C1 Cl2 La2 (P-3m1) | r2SCAN+D3(BJ) | electron effective mass: 0.60 m_e
Zr4N3 (R-3m), on the lattice of Ti4N3 | r²SCAN | density of states within about 0.2 eV of the Fermi level: 0.448 states/eV per atom
Rh2PtSn (P4/mmm) | PET-OMat-S (machine-learned potential) | shear modulus (Hill average): 92.87 GPa | Young's modulus (Hill average): 239.5 GPa | elastic constant C11: 282.4 GPa | elastic constant C12: 130.2 GPa | elastic constant C13: 150.2 GPa | elastic constant C33: 279.6 GPa
As1 Sb1 Te3 (Cm) | rVV10 | shear modulus (Hill average): 16.67 GPa | Young's modulus (Hill average): 41.66 GPa | Poisson's ratio (Hill average): 0.250
NaO (P63/mmc), at 1.5 GPa | mBEEF | volume: 12.0 Å³/atom [experiment: NaO (P-62m) at ambient pressure: volume = 12.40 Å³/atom (diffraction)]
ZnPbAsSb (Cc) | BEEF-vdW | density of states within about 0.2 eV of the Fermi level: 0.092 states/eV per atom
Au6As2O6SeS (R3) | r²SCAN | volume: 19.0 Å³/atom
Cd1 Se5 Sn4 (I4/m) | GGA-PBEsol | formation energy: -0.44 eV/atom
Mo3 Nb4 W2 (P-3m1) | MACE-MPA-0 (machine-learned potential) | shear modulus (Hill average): 87.37 GPa | Young's modulus (Hill average): 236.8 GPa | elastic constant C11: 380.7 GPa | elastic constant C12: 200.0 GPa | elastic constant C13: 232.0 GPa | elastic constant C33: 363.6 GPa
As1 Pd1 Y1 (P6_3mc) | GGA-PBEsol | formation energy: -1.21 eV/atom
As2 Ga3 P1 (P3m1), ε_[0001] = +0.5%, uniaxial | r²SCAN | energy relative to the unstrained cell: 0.211 meV/atom | uniaxial stress, positive in tension: 0.749 GPa
HfTiSn2C4 (P3m1) | r²SCAN | theoretical smallest direct gap: 1.528 eV
C1 Hf4 N2 (I-4m2) | r2SCAN+D3(BJ)-ATM+SOC | volume: 13.4 Å³/atom
HfIn2N2 (Pm) | PET-OMat-S (machine-learned potential) (remark: doubtful: it includes the strain energy of another functional's geometry) | formation energy: -0.41 eV/atom
Mg1 O6 V2 (C2/m), ε_[100] = -2.4%, uniaxial | PBE0-1/3 (remark: doubtful: a label or description may not fit the structure that was computed) | theoretical smallest direct gap: 5.897 eV
MgCd3S4 (R3m), -3% biaxial strain in the (10-10) plane | HISS (remark: without LO-TO splitting) | highest zone-center phonon: 390 cm-1
HfMoS4 (C2/c) | r2SCAN+rVV10 | lowest optical phonon at the zone centre (negative if imaginary): -134.4 cm⁻¹
Al1 Ga2 N1 P2 (Imm2), ε_biax = -3% in the (001) plane | N12 | theoretical smallest direct gap: 0.217 eV
Ba1 Ca2 O6 Se1 (R-3) | HSE | lowest optical phonon at the zone centre (negative if imaginary): 92.70 cm⁻¹
Bi1 Ge1 O5 Sb1 (Cm), ε_[001] = +1.6%, uniaxial | r2SCAN0 | volume: 14.5 Å³/atom
F4 H2 K1 Tl1 (I422) | B3LYP | elastic constant C33: 44.74 GPa | elastic constant C44: 5.59 GPa | Poisson's ratio (Hill average): 0.339 | longitudinal speed of sound in a polycrystal: 2.919 km/s | transverse speed of sound in a polycrystal: 1.442 km/s | elastic Debye temperature: 193.0 K
Ge1 Ru5 (P2/m), ε_[010] = -1%, uniaxial | PBEsol+DMFT | largest lasting moment of a d shell in the paramagnet: 0.227 μB | largest instantaneous moment of a d shell: 1.579 μB | mass enhancement of the quasiparticles: 1.229
Hf3N (P6322) | HSE (remark: without LO-TO splitting) | highest zone-center phonon: 536 cm-1
NaCaLaF6 (P3) | GGA-PBEsol | volume: 13.2 Å³/atom
Mg2 Pb1 S2 Se1 (Cmc2_1) | DD-r2SCANH | theoretical band gap: 3.13 eV
Bi1 Cd1 Na1 (F-43m) | GGA-PBEsol | longitudinal speed of sound in a polycrystal: 2.795 km/s | transverse speed of sound in a polycrystal: 1.479 km/s | elastic Debye temperature: 159.7 K
Au1 Ba1 Pb3 (I4mm) | PET-OMat-S (machine-learned potential) (remark: doubtful: it relaxed to a cell whose proportions differ from the given one's by over 8%) | bulk modulus: 37 GPa
Mo1 V5 (P-3m1) | r2SCAN+D3(BJ)-ATM | theoretical band gap: 0.00 eV
chalcopyrite BeGeN2 | SevenNet-0 (machine-learned potential) | elastic constant C44: 167.4 GPa | Poisson's ratio (Hill average): 0.254 | longitudinal speed of sound in a polycrystal: 8.500 km/s | transverse speed of sound in a polycrystal: 4.883 km/s | elastic Debye temperature: 766.1 K
Au1 Pd1 Si2 Sr1 (I-4m2), ε_[110] = -2.4%, uniaxial | rev-vdW-DF2 | volume: 19.0 Å³/atom
Ga2SbBi (P-4m2) | PET-OMAD-S (machine-learned potential) | volume: 30.0 Å³/atom
MgMn2O8 (P-3m1) | optB88-vdW | lowest optical phonon at the zone centre (negative if imaginary): -51.79 cm⁻¹